Calculated properties

Pb₂SnS₃ [P3̄m1]
functional: SevenNet-0 (machine-learned potential)
G_VRH: 21.38 GPa
Young's modulus (Voigt–Reuss–Hill average): 56.19 GPa
c11: 78.64 GPa
c12: 32.31 GPa
c13: 41.45 GPa
c33: 64.96 GPa

Fe₉NiPd₂ [P4/mmm]
functional: MACE-MPA-0 (machine-learned potential)
remark: without LO-TO splitting
ω_max(Γ): 252 cm-1

CaSrRu₂O₆ [Imm2]
functional: r²SCAN
DOS within ~0.2 eV of E_F: 0.299 states/eV per atom
degree of spin polarisation around E_F: -99.91 %
maximum local spin moment: 1.465 μ_B

IrSbFe₂O₆ [Cmc2₁]
functional: PBE+U
net magnetization: 0.75 Bohr magnetons per atom

Sn3Si7 [R3m]
functional: GGA-PBEsol
remark: without LO-TO splitting
ω_max(Γ): 469 cm-1

Sn₂FeNbO₆ [P4/mmm]
functional: GGA-PBEsol
⟨d_NN⟩: 2.082 Å
cell parameter a: 3.937 Å
unit-cell edge length c: 7.839 Å
average Sn-site bond length (12 nearest neighbors): 2.789 Å

In₂AsP [P3m1], ε_biax = +2% in the (0001) plane, all other strains zero
functional: GFN1-xTB (tight binding)
strain energy per atom: 8.670 meV per atom
direction-averaged in-plane stress σ_ip (positive for tension): 2.453 GPa

Nb2O5 [C2/m]
functional: SevenNet-l3i5 (machine-learned potential)
frequency of the lowest Γ-point optical mode (negative values denote imaginary frequencies): 88.93 cm-1

CsRbSn₂Br₆ [P4/mmm], +1% (100) biaxial strain
functional: r²SCAN
unit-cell edge length c: 23.56 Å
density ρ: 3.851 g/cm³
⟨d_NN⟩: 3.157 Å
minimum first-shell distance around Br: 2.907 Å
first-shell Br bond distance (max.): 2.978 Å
strain component in the direction normal to (100): -0.284 %

Pb2CGe [P-4m2]
functional: GGA-PBEsol
cell volume per atom: 24.4 Å^3/atom

AgCuAuSn [F4̄3m]
functional: LDA
cell volume per atom: 16.7 Å^3/atom

KNiP3O9 [R3]
functional: HSE
net magnetization: 0.14 Bohr magnetons per atom

tetragonal SiS₂ [I4̄2d], +1.6% (001) biaxial strain
functional: revPBE+D3(BJ)
remark: doubtful: it relaxed to a cell whose proportions differ from the given one's by over 8%; without LO-TO splitting
ω_max(Γ): 554 cm-1
experimental value: unstrained SiS2 (bulk chain structure of edge-sharing tetrahedra, Ibam): highest zone-centre phonon = 630 cm⁻¹ (Raman)

In2GaAlSbAs3 [Cm], -4.5% uniaxial strain along [100]
functional: GGA-PBEsol
first-shell Al bond distance (max.): 2.540 Å
mean transverse strain ε_trans: 1.238 %

GeSi3O8 [C2]
functional: rigid-ion Morse (force field)
cell volume per atom: 14.5 Å^3/atom

ZrTi₄N₅ [I4/m], -4.5% [100] uniaxial strain
functional: GGA-PBE
DOS within ~0.2 eV of E_F: 0.401 states/eV per atom